Computed values

NbNi$_{14}$In (P4/mmm)
functional: r2SCAN
largest spin moment within a sphere: 0.97 μB

GdZnSbO (P4/nmm)
functional: r2SCAN
largest spin moment within a sphere: 6.86 μB

Sc$_5$Co$_2$Rh (I4/mcm)
functional: r2SCAN
largest spin moment within a sphere: 0.79 μB

AgCd$_5$Cl$_{12}$ (C2/m)
functional: r²SCAN+rVV10
largest spin moment within a sphere: 0.39 μB

cobalt orthotellurate (C2/c)
functional: r²SCAN+U
largest spin moment within a sphere: 2.59 μB
best other order less best altermagnet: -2.1 meV per magnetic atom
experiment: Co3TeO6 (R3): ordered moment = 2.87 μB (for Co, 1.5 K, neutron powder diffraction)

SrMn$_3$As$_3$ (P6$_3$/m)
functional: r2SCAN
largest spin moment within a sphere: 3.41 μB

alpha1-chromium(II) pyrophosphate
functional: r²SCAN+U
largest spin moment within a sphere: 3.15 μB
best other order less best altermagnet: -0.5 meV per magnetic atom

UAl2 (Fd-3m)
functional: r2SCAN
largest spin moment within a sphere: 2.43 μB

BaFeNiAs$_2$ (I$\bar{4}$m2)
functional: r2SCAN
largest spin moment within a sphere: 2.73 μB

Tl2Ba2CuO6 (Cmce)
functional: r²SCAN+U
largest spin moment within a sphere: 0.56 μB
mean spin splitting in the top 1 eV of filled states: 0.000 eV
mean spin splitting in the bottom 1 eV of empty states: 0.00 eV
best other order less best altermagnet: 0.0 meV per magnetic atom

K$_6$CoSe$_4$ (P6$_3$mc)
functional: r²SCAN+rVV10
largest spin moment within a sphere: 2.42 μB
mean spin splitting in the top 1 eV of filled states: 0.001 eV
mean spin splitting in the bottom 1 eV of empty states: 0.001 eV
best other order less best altermagnet: 0.1 meV per magnetic atom

Mn$_2$CoSnC (C2/m)
functional: r2SCAN
largest spin moment within a sphere: 2.90 μB

Zr$_5$Fe$_4$Au (P4/mmm)
functional: r2SCAN
largest spin moment within a sphere: 2.02 μB

AgCu$_2$F$_8$ (P2$_1$/c)
functional: r2SCAN
largest spin moment within a sphere: 0.53 μB
best other order less best altermagnet: -1.0 meV per magnetic atom

CaScBi (P4/nmm)
functional: r²SCAN+rVV10
largest spin moment within a sphere: 0.65 μB

Ba$_3$SrFe$_2$O$_9$ (P$\bar{3}$m1)
functional: r²SCAN+U
largest spin moment within a sphere: 2.76 μB

Co2NiGa (Cmcm)
functional: r2SCAN
largest spin moment within a sphere: 1.84 μB
best other order less best altermagnet: -357 meV per magnetic atom

GaCr$_4$N$_3$ (Cmcm)
functional: r2SCAN
largest spin moment within a sphere: 2.31 μB
best other order less best altermagnet: -98 meV per magnetic atom

MnHf$_3$N$_4$ (I4/mmm)
functional: r2SCAN
largest spin moment within a sphere: 3.96 μB

trimanganese tellurate (R$\bar{3}$)
functional: r²SCAN+U
largest spin moment within a sphere: 4.19 μB

RbVBr$_3$ (P$\bar{3}$c1)
functional: r²SCAN+U+rVV10
largest spin moment within a sphere: 2.54 μB
mean spin splitting in the top 1 eV of filled states: 0.002 eV
mean spin splitting in the bottom 1 eV of empty states: 0.008 eV
best other order less best altermagnet: 0.1 meV per magnetic atom
experiment: RbVBr3 (P63cm): ordered moment = 1.53 μB (for V, at a low temperature, by neutron scattering)

ScZrFe (C2/m)
functional: r2SCAN
largest spin moment within a sphere: 2.20 μB

Sr$_2$CrWO$_6$ (I4/mmm)
functional: r²SCAN+U
largest spin moment within a sphere: 2.32 μB

Sc$_6$CoCu$_5$ (Immm)
functional: r2SCAN
largest spin moment within a sphere: 1.35 μB

La$_5$Co (C2/m)
functional: r2SCAN
largest spin moment within a sphere: 0.20 μB

Sr3Ti2O6 (Immm)
functional: r²SCAN+U
largest spin moment within a sphere: 0.43 μB

TlWBr$_6$ (C2/c)
functional: r²SCAN+U+rVV10
largest spin moment within a sphere: 0.76 μB
best other order less best altermagnet: -2.8 meV per magnetic atom

BiCrGeO5 (P-1)
functional: r²SCAN+U
largest spin moment within a sphere: 2.38 μB
best other order less best altermagnet: -1.1 meV per magnetic atom

K$_2$Rh$_2$NpS$_6$ (C2/m)
functional: r2SCAN
largest spin moment within a sphere: 2.89 μB

alluaudite-type NaFe$_3$(PO$_4$)$_3$
functional: r²SCAN+U
largest spin moment within a sphere: 3.99 μB
best other order less best altermagnet: -2.7 meV per magnetic atom

SrCrU$_2$N$_5$ (Immm)
functional: r2SCAN
largest spin moment within a sphere: 1.87 μB

Na$_2$ThNpN$_4$ (P2/m)
functional: r2SCAN
largest spin moment within a sphere: 1.12 μB